Calculated properties

formula & space group & system & method & remark & result & observed \\
\hline
fcc Au & - & - & DFT-PBEsol & - & V/N 17 Å3/atom & volume = 16.96 Å³/atom (diffraction) \\
tetragonal IrCu & P4/mmm, no. 123 & - & DFT-PBE & without LO-TO splitting & highest phonon wavenumber at q = 0 (without LO–TO splitting) 237 1/cm & - \\
NaAsCO & R3m & - & vdW-DF-C09 & doubtful: it relaxed to a cell whose proportions differ from the given one's by over 8% & calculated bandgap energy 2.9 eV & - \\
cubic BAs & F$\bar{4}$3m, no. 216 & biaxially strained by -0.8% in the (111) plane & MS2 & - & calculated lowest direct bandgap 3.788 eV & unstrained BAs (F-43m): smallest direct gap = 4.12 eV (298 K, ellipsometry) \\
HfNiGe & F-43m & - & DFT-PBEsol & - & lowest optical-branch frequency at the BZ center (negative for an imaginary mode) 200.1 1/cm; linear birefringence (e-ray index minus o-ray index) 0.000 & - \\
TiO$_2$(B) & C2/m, no. 12 & - & DFT (LDA) & doubtful: it includes the strain energy of another functional's geometry & ΔH$_f$ -3.4 eV atom⁻¹ & TiO2 (rutile, P42/mnm): formation enthalpy = -944 kJ/mol (298 K) \\
wurtzite GaN & P63mc & at 12 GPa & DFT-PBEsol & - & C$_{33}$ 443.4 GPa; C$_{44}$ 90.30 GPa; ν$_H$ 0.306; aggregate compressional wave velocity V$_P$ 7.702 km/s; polycrystalline shear wave velocity 4.071 km/s; θ$_D$ from elastic constants 613.7 K & GaN (P63mc): Poisson's ratio = 0.23 (biaxial strain, survey of literature data, x-ray lattice strain); GaN (P63mc) at ambient pressure: C44 = 105 GPa (298 K), longitudinal speed of sound = 7.799 km/s (single crystal, average of measured single-crystal elastic constants), transverse speed of sound = 4.444 km/s (single crystal, average of measured single-crystal elastic constants), Debye temperature = 600 K (298 K); GaN (wurtzite, P63mc) at ambient pressure: C33 = 398 GPa \\
trigonal CaCd$_2$As$_2$ & P$\bar{3}$m1, no. 164 & - & DFT-PBEsol & - & C$_{33}$ 87.43 GPa; C$_{44}$ 28.42 GPa; ν$_H$ 0.261; aggregate compressional wave velocity V$_P$ 4.105 km/s; polycrystalline shear wave velocity 2.334 km/s; θ$_D$ from elastic constants 269.6 K & - \\
C15 ZrW$_2$ & - & biaxially strained by +1% in the (110) plane & DFT-PBEsol & - & near-Fermi-level density of states (DOS, window half-width ≈ 0.2 eV) 0.463 states/eV per atom; polarization-averaged intraband plasma energy 4.645 eV; (ρλ)_avg over directions 14.40 10⁻¹⁶ Ω m²; ΔE vs. the undeformed cell 4.019 meV/atom; average in-plane stress (σ$_{xx}$ + σ$_{yy}$)/2 (tensile > 0) 3.506 GPa & - \\
half-Heusler ZrCoAs & - & - & DFT-PBEsol & - & calculated lowest direct bandgap 1.954 eV & - \\
tetragonal Na$_2$HgS$_2$ & I4/mmm, no. 139 & - & DFT-PBE & - & effective mass of electrons 0.34 mₑ & - \\
tetragonal YBi$_2$O$_4$F & P4/mmm, no. 123 & - & DFT-PBEsol & - & V/N 15 Å3/atom & - \\